Computed values

Neutral Al on the Pt site (Al_Pt) in AlPtTa [F4̄3m, cubic] (24-atom cell) was studied in rSCAN, where its net μ_spin per cell equals 2.998 Bohr magnetons and its maximum local spin moment equals 0.459 Bohr magnetons.

CrFe₃Nb₂ [P6₃/mmc, hexagonal] was studied in DFT (r2SCAN) (remark: doubtful), where its DOS near E_F (about ±0.4 eV) equals 0.955 states/eV per atom, its spin polarisation of the electronic states near the Fermi level equals -1.13 % and its maximum local spin moment equals 2.491 Bohr magnetons.

Within HLE16, Pt₃S₇SeSn [Cm, monoclinic] is found to have a theoretical widest band gap in the vicinity of the Fermi level of 0.850 eV and a theoretical highest occupied to lowest unoccupied eigenvalue gap of 0.850 eV.

Within PET-MAD-S 1.6+D3(BJ) (machine-learned potential), a neutral missing S atom (v_S) (site 2 of 2) in ordered GaTe₀.₁₂₅Se₀.₆₂₅S₀.₂₅ [Pm, monoclinic] (32-atom cell, from the pure elements) is found to have an energy of formation of 3.7 eV.

Within hybrid DFT (HSE06), a film, in (010) orientation, of Bi₅Sb₇ (about 13 Å thick ({11-20} on the underlying hexagonal axes)) is found to have an EA of 4.2 eV.

AuIn₂Pd₈ [C2/m, monoclinic] was studied in DFT-PBEsol, where its cell volume per atom equals 16 Å³ per atom.

Within r2SCAN+SOC, a neutral missing vanadium atom (Va_V) (next to 1 S and 5 Se) in S₂Se₂VW [P1, triclinic] (24-atom cell, from the pure elements) (remark: doubtful: it includes the strain energy of another functional's geometry) is found to have an energy of formation of 4.4 eV.

S₇Sn₃TeTi [P3m1, trigonal] was studied in MS-B86bl, where its DOS near E_F (about ±0.4 eV) equals 0.290 states/eV per atom.

Within DFT (r2SCAN), Hf3Zr2TiN6 [P-3m1] is found to have a unit-cell edge length a of 3.184 angstrom and a lattice constant c of 15.62 angstrom.

Cs₂MnSe₂ [Ibam, orthorhombic] was studied in DFT (r2SCAN) (remark: not the ground state), where its unit-cell edge length a equals 7.591 angstrom, its unit-cell parameter b equals 14.48 angstrom and its lattice constant c equals 6.779 angstrom. Experiment gives it a = 7.589, b = 14.323, c = 6.684 Å (diffraction, on the paper's own axes).

A Pd dopant on a Mo site (Pd_Mo) in A15 Mo₃Pt [Pm3̄n, cubic] (8.33% Pd) was studied in hybrid DFT (HSE06) (remark: doubtful), where its DOS near E_F (about ±0.4 eV) equals 0.612 states/eV per atom.

A Ni dopant on a Co site (Ni_Co) in CoMg₄ [C2/c, monoclinic] (1 in 6) was studied in DFT-PBEsol, where its unit-cell edge length a equals 7.888 angstrom, its unit-cell parameter b equals 12.55 angstrom, its lattice constant c equals 5.130 angstrom, its mean dopant-site bond length (CN = 10) equals 2.627 angstrom and its volumetric strain based on volume per atom equals 0.326 %.

Within PET-OMAD-S (machine-learned potential), Pt₅Rh₃ [I4/mmm, tetragonal] is found to have a bulk modulus K of 267 GPa.

Within DFT (r2SCAN), Ba2UNiO6 [Fm-3m] is found to have a cell volume per atom of 14 Å³ per atom.

Within DFT-PBEsol, PdSnY [P31m, trigonal] is found to have a DOS near E_F (about ±0.4 eV) of 0.397 states/eV per atom.

Within DFT (r2SCAN), HfAu5 [Cmmm] is found to have a unit-cell edge length a of 4.396 angstrom, a unit-cell parameter b of 12.09 angstrom, a lattice constant c of 4.076 angstrom, a ρ of 17.84 g/cm3, a mean nearest-neighbour distance of 2.839 angstrom and a shortest nearest-neighbor distance of 2.834 angstrom.

A Pb dopant on a Si site (Pb_Si) (6-fold site) in Ni₄Sc₂Si₄Zr [Immm, orthorhombic] (1 in 16) was studied in hybrid DFT (HSE06), where its DOS near E_F (about ±0.4 eV) equals 0.364 states/eV per atom.

A neutral missing Y atom (v_Y) in ScSe₂Y [R3m, rhombohedral] (28-atom cell, from the pure elements) was studied in PET-MAD-S 1.6 (machine-learned potential), where its energy of formation equals 1.4 eV.

Within mBEEF, the (100) surface of ScGeO [P4/nmm] (3.7 Å film) is found to have an electron work function of 4.5 eV.

Ga₂NTa₄ [Pbam, orthorhombic] was studied in hybrid DFT (HSE06), where its DOS near E_F (about ±0.4 eV) equals 0.294 states/eV per atom.

Within DFT (r2SCAN), Ga₂Rh₂Sr(100) surface [I4/mmm, tetragonal] (4.3 Å film) is found to have a mean nearest-neighbour distance of 2.573 angstrom, a height difference between the highest and lowest nuclei in the film of 2.437 angstrom and a shortest nearest-neighbor distance of 2.436 angstrom.

Within DFT (r2SCAN), a neutral missing Ru atom (v_Ru) in RuYZn₂ [I4/mmm, tetragonal] (32-atom cell) is found to have a mean radial displacement of the defect's first coordination shell (positive outward) of 0.034 angstrom and a largest displacement of a host atom of 0.073 angstrom.

Ca₂O₄Si(001) surface [C2/c, monoclinic] (8.9 Å film) was studied in hybrid DFT (HSE06), where its theoretical energy band gap equals 5.4 eV.

Within HISS, Mo₁₃Nb₃ [Pm3̄m, cubic] is found to have a cell volume per atom of 16 Å³ per atom.

Sc₃Zr [P4/mmm, tetragonal] was studied in hybrid DFT (HSE06), where its theoretical energy band gap equals 0.0 eV.

Within optB88-vdW, Co₄NiSi₉W [R3m, rhombohedral] is found to have a DOS near E_F (about ±0.4 eV) of 0.321 states/eV per atom.

A Sb dopant on a vanadium site (Sb_V) in O₅VY₂ [C2/c, monoclinic] (1 in 4) was studied in DFT-PBEsol, where its net μ_spin per cell equals 2 Bohr magnetons and its maximum local spin moment equals 0.656 Bohr magnetons.

Neutral La on the Ir site (La_Ir) (site 3 of 3) in Ir₄La₂P₃Ti [P4̄m2, tetragonal] (30-atom cell, from the pure elements) was studied in SevenNet-0 (machine-learned potential), where its energy of formation equals 2.3 eV.

Within r2SCAN+rVV10, antiferroelectric CKN (remark: doubtful: it includes the strain energy of another functional's geometry) is found to have an E_form of -0.4 eV atom⁻¹. As measured, CKN (Fm-3m) has a formation enthalpy of -113 kJ/mol, or -0.3904 eV/atom (298 K).

Within r2SCAN-L, a neutral Au interstitial in Au5Ag7 [Pmm2] (36-atom cell, Ag-rich) (remark: doubtful: it includes the strain energy of another functional's geometry) is found to have an energy of formation of 3.9 eV.

Within rMS-RPBEl, TaMo3S3Se5 [P3m1] is found to have a DOS near E_F (about ±0.4 eV) of 0.241 states/eV per atom.

Within HISS, HfSi₂TaW₂ [Fmm2, orthorhombic] is found to have a theoretical energy band gap of 0.0 eV.